First-principles data

Sr₃PbI₈ (P6₃mc)
functional: HSE
computed smallest direct gap: 4.29 eV
computed SOC-corrected band gap: 3.30 eV

Bi2OS2 (P4/nmm)
functional: HSE
computed smallest direct gap: 1.30 eV
computed SOC-corrected band gap: 0.68 eV
experiment: optical gap 0.99 eV (from a Tauc plot that assumes a direct transition, at an unstated temperature, by diffuse reflectance, on a powder), band gap 0.99 eV (tetragonal layered, CeOBiS2 type, powder, diffuse reflectance)

VSe2I2 (C2/m)
functional: HSE
computed smallest direct gap: 1.89 eV

Ca₂YBiO₆ (R3)
functional: HSE
computed smallest direct gap: 3.94 eV

BaHo₂O₄ (Pnma)
functional: HSE
remark: 4f levels left out
computed smallest direct gap: 4.77 eV

Cu₂CdSiSe₃S (Cm)
functional: HSE
computed smallest direct gap: 1.68 eV
computed SOC-corrected band gap: 1.63 eV

calcium metaplumbate (P-1)
functional: HSE
computed smallest direct gap: 1.60 eV
computed SOC-corrected band gap: 1.61 eV

ZnS₂O₆F₂ (R-3)
functional: HSE
computed smallest direct gap: 8.06 eV

BeGeP2 (I-42d)
functional: HSE
computed smallest direct gap: 1.92 eV

AgZnInTe₃ (Cm)
functional: HSE
computed smallest direct gap: 1.02 eV

Ag3(CO3)2 (P-1)
functional: HSE
computed smallest direct gap: 1.59 eV
computed SOC-corrected band gap: 1.48 eV
calculated density: 4.44 g cm⁻³
decomposition energy (negative if stable): 34 meV per atom

Pd3SnP16F48 (R3m)
functional: HSE
computed smallest direct gap: 1.64 eV
computed SOC-corrected band gap: 1.43 eV